First-principles data

crystal	symmetry	functional	remark	result	experiment
ZrI3	Pmmn	revTPSS	it relaxed far from the starting structure	a-axis lattice constant 6.632 Å; b 15.611 Å; c-axis length 9.054 Å	a = 6.679, b = 12.594, c = 7.292 Å (293 K, diffraction, on the paper's own axes)
langasite-type Sr3Ga3TaSi2O14	-	PBE0	-	V/N 13.2 Å³ per atom	volume = 13.15 Å³/atom (diffraction)
W18O49	P2/m	PBE+D3	-	V/N 13.3 Å³ per atom	volume = 13.16 Å³/atom (diffraction)
La2MgTiO6	P2_1/c	HSEsol	-	calculated smallest direct gap 5.01 eV	-